Calculated properties

According to PET-OMAD-S (machine-learned potential), TaVO5 (tantalum vanadium oxide) (P2_1/m, no. 11) (+1% biaxial strain in the (100) plane) has an atomic volume of 13 Å3/atom. As measured, unstrained TaVO5 (Pnma) has a volume of 16.19 Å³/atom (diffraction). According to PET-OMat-S (machine-learned potential), MoPt5 (Cm) has an atomic volume of 16 Å3/atom. At the PBEsol level, ZrSiO4 (I41/amd) (-1.5% biaxial strain in the (001) plane) shows an atomic volume of 11 Å3/atom. Experiment gives unstrained ZrSiO4 (I41/amd) a volume of 10.93 Å³/atom (diffraction). According to PBEsol, cubic lead hafnate (Pm-3m, no. 221) (started as Pm-3m) has an atomic volume of 14 Å3/atom. As measured, PbHfO3 (Pbam) has a volume of 14.12 Å³/atom (diffraction). According to MACE-MPA-0 (machine-learned potential), In2Sc3N5 (C2/m) has an atomic volume of 12 Å3/atom. According to AM05, Mg2SnSiO6 (Cm, no. 8) has an atomic volume of 12 Å3/atom. According to PBEsol, PbBiO2Cl (Cmcm) (-1% biaxial strain in the (100) plane) has an atomic volume of 19 Å3/atom. As measured, unstrained PbBiO2Cl (Cmcm) has a volume of 19.49 Å³/atom (diffraction). At the LDA level, the Ag-In compound AgIn (P4/mmm, no. 123) shows an atomic volume of 19 Å3/atom.